How well do first-principles methods describe Ru(CO)3(BF4)2·3H2O (R-3)?

Volume: calculated: r²SCAN+rVV10 10.37 Å³/atom | lab: 11.03 Å³/atom (diffraction)